Calculated properties

PBE run on tetragonal BaPb2Sn3O9 (P4/mmm), (001) plane strained biaxially by +3% finished: electron effective mass = 0.18 electron masses
HSE06@PBE run on tetragonal ordered Hf0.5Zr0.5O2 (I41/a) finished: theoretical smallest direct gap = 6.324 eV
MACE-MPA-0 (machine-learned potential) run on hexagonal KCo2In9 (P6/mmm) finished: formation energy = -0.06 eV per atom
PBE0@PBE run on tetragonal CsPbFBr2 (P4/mmm), uniaxially strained by -1.5% along [110] finished: theoretical band gap = 2.96 eV
HSE06 run on SnSe2, sheet finished: theoretical band gap = 1.47 eV
PBEsol run on monoclinic Co2InCu (Cm) finished: density of states within about 0.2 eV of the Fermi level = 1.002 states/eV per atom, mean Fermi velocity = 2.329 10⁵ m/s, spin polarisation near the Fermi level = -56.57 %, largest spin moment on one atom = 1.480 μB
PBEsol run on rhombohedral Ca2AsF (R-3m), pressurized to 10 GPa (remark: doubtful) finished: lattice constant c = 10.10 Å, mean distance to the nearest neighbour = 2.405 Å
PBE run on Mo6Co6C (Fd-3m) finished: lattice constant a = 10.85 Å; vs observed: a = 10.897 Å (eta (filled Ti2Ni type))
AM05 run on Ge2HfZrO6 (P4/mmm) finished: theoretical band gap = 1.46 eV
PBEsol run on trigonal Nb4V2C3N3 (P3m1), (11-20) plane strained biaxially by +2% finished: lattice constant a = 3.099 Å, lattice constant c = 15.20 Å, density = 7.376 g/cm³, mean distance to the nearest neighbour = 2.137 Å, shortest distance from C to its first shell of neighbours = 2.041 Å, longest distance from C to its first shell of neighbours = 2.274 Å
PBE run on orthorhombic HfSO5 (Pnma) (remark: without LO-TO splitting) finished: highest zone-center phonon = 1219 cm⁻¹
PBE run on tetragonal PdCuAl4 (P4/mmm) finished: formation energy = -0.26 eV per atom
PBEsol run on Zr4TiN5 (R-3m), -0.5% biaxial strain in the (0001) plane finished: volume = 11.3 Å³ per atom
r2SCAN+D3(BJ)-ATM run on tetragonal GeO2 finished: volume = 9.3 Å³ per atom; vs observed: volume = 9.26 Å³/atom (diffraction)
PBE run on Mg2TiSiO6 (R3), -1% uniaxial strain along [1-100] finished: mean transverse strain = 0.282 %
GW (G₀W₀@PBE) run on 2H-GaS, -2.25% (0001) biaxial strain, out-of-plane dimension fixed finished: theoretical band gap = 2.43 eV; vs observed: unstrained GaS (beta polytype, hexagonal, P63/mmc): band gap = 2.59 eV (77 K)